Q: What does hybrid DFT (HSE06) give for zinc monoselenide [P4/nmm, No. 129]?
A: The calculated band gap is 2.7 eV.
In experiments on ZnSe (F-43m), the band gap is 2.82 eV.

Q: What does HSE06+D3(BJ) give for PdNb2Te6 [C2/m]?
A: The calculated band gap is 0.0 eV.

Task: estimate the DFT (r2SCAN) result for AuGa3Y4 [Cm, No. 8].
Answer: calculated band gap 0.0 eV

Q: What does hybrid DFT (HSE06) give for the (11-20) surface of HgP2 [Cm] (10.0 Å film)?
A: The calculated band gap is 0.0 eV.